At the r²SCAN level, NiRhAl2 [#160] (in the unit cell of NiAgAl2) shows a mean nearest-neighbour distance of 2.499 Å and a Rh-site bond length averaged over the 12 nearest neighbours of 2.724 Å.
According to PBEsol+U, ramsdellite-type TiO2 ((100) biaxial strain, ε = +2.4%) has an E(ε) − E(0) of 8.254 meV atom⁻¹ and a ⟨σ∥⟩ (tension positive) of 4.816 GPa.
According to r2SCAN+D3(BJ)-ATM+SOC, RbAg2RhF6 [#148] has an electron band mass of 0.58 m0.
At the AM05 level, Heusler Co2FeSi shows a density of states within about 0.2 eV of the Fermi energy of 1.299 states/eV per atom, a mean carrier speed at the Fermi energy of 1.999 10⁵ m/s, a spin polarization near the Fermi level of -71.06 % and a highest spin magnetic moment among all atomic sites of 2.662 μB. In experiments on it, the ordered moment is 2.6 μB (L2_1 full Heusler, for Fe, 300 K, XMCD at L2).